Computed values

InAl2NAs2 in Cm, at 8 GPa
functional: GGA-PBEsol
calculated energy band gap: 0.00 eV

La1 N2 O1 Ta1 in Fmm2
functional: B3PW91
calculated energy band gap: 2.20 eV
expt.: La1 N2 O1 Ta1 (alloy, C2/m): band gap 1.9 eV (optical measurement)

M'-YTaO4 in P2/c
functional: optB88-vdW
calculated energy band gap: 4.09 eV
expt.: optical gap 5.1 eV (at an unstated temperature, from absorption and luminescence, on a powder)

ordered Ta$_{0.5}$Nb$_{0.5}$VO$_{5}$ in Amm2
functional: evGW0@r2SCAN
calculated energy band gap: 3.48 eV

Al1 Ga2 Y6 Zn3 in Immm, +3.6% [001] uniaxial strain
functional: HSE06 hybrid DFT
calculated energy band gap: 0.00 eV

BaCaF4 in Cmc21
functional: HSE06 hybrid DFT
calculated energy band gap: 8.47 eV

F2 La3 Lu1 N2 Se2 in Cm
functional: r2SCAN meta-GGA
calculated energy band gap: 2.04 eV

Ba2 Ir1 O6 Zn1 in Fm$\bar{3}$m
functional: vdW-DF-cx
remark: not the ground state
calculated energy band gap: 0.00 eV

InGa2AlSb4 in I-4, +3% uniaxial strain along [110], other dimensions held
functional: HSE06 hybrid DFT
calculated energy band gap: 0.66 eV

D019 Mn$_{3}$Ge, -0.75% [0001] uniaxial strain
functional: OFR2
calculated energy band gap: 0.00 eV
expt.: unstrained Mn3Ge (phase not stated): band gap 0 eV (a metal, no gap)

As1 Ga7 P3 Sb3 in R3m
functional: HSE12+SOC
remark: doubtful: the gap is so narrow that the bands may be crossed or inverted
calculated energy band gap: 0.12 eV

Ag2 Ba2 F2 Se1 Te1 in P4mm, -1.5% (100) biaxial strain
functional: optB88-vdW
calculated energy band gap: 1.24 eV

Au1 Nb1 Ta1 Ti1 in P4mm
functional: rSCAN
calculated energy band gap: 0.00 eV

Al2 Ge1 S1 in I$\bar{4}$2d, -1.5% (110) biaxial strain
functional: HSE06 hybrid DFT
calculated energy band gap: 1.70 eV

Ga1 Mn1 O3 in P6$_{3}$/mmc
functional: HSE06 hybrid DFT
remark: doubtful: the run may have ended in a false, metastable or unconverged electronic or spin state
calculated energy band gap: 0.00 eV

Ag2 Bi1 Cl6 K1 in R$\bar{3}$
functional: r2SCAN0
calculated energy band gap: 5.53 eV